compound, space group, case, theory, remark, cell volume per atom [A^3/atom], experimental value
AgMgSc₂, No. 225, -, AM05, -, 21, -
Cs₂PuCl₆ (dicesium hexachloroplutonate), No. 164, -, PET-OMat-S (machine-learned potential), -, 35, volume = 32.26 Å³/atom (diffraction)
BaPdTe, F-43m, -, HSE06 hybrid DFT, -, 30, -
HfTe2, P63mc, +2% biaxial strain in the (0001) plane, rVV10, -, 33, -
Ga₂LaSc, No. 123, -, HISS, -, 23, -
Al₃Bi₂GaP₂, No. 5, -, DFT (PBEsol), -, 25, -
Au₃Zr, No. 194, -, HSE06 hybrid DFT, -, 18, -
KLiMgS₂, No. 119, -, PET-OMAD-S (machine-learned potential), -, 22, -
Hg6S2Te3Se, Cm, -, DFT (PBEsol), doubtful, 30, -
SnTiF6, Fm-3m, -, r2SCAN meta-GGA, -, 19, -
BaCa, No. 194, -, r2SCAN meta-GGA, -, 53, -
TiTaMo4, Cmmm, -, DFT-LDA, -, 15, -
AcHNaSb, No. 187, +2% uniaxial strain along [0001], r2SCAN meta-GGA, -, 24, -
Ni₂ScZn, No. 71, -, HSE06 hybrid DFT, -, 14, -
AlO₃V, No. 148, -, DFT (PBEsol), -, 9, -
HfS₂ (hafnium disulfide), No. 166, +1% uniaxial strain along [0001], vdW-DF-C09, -, 22, -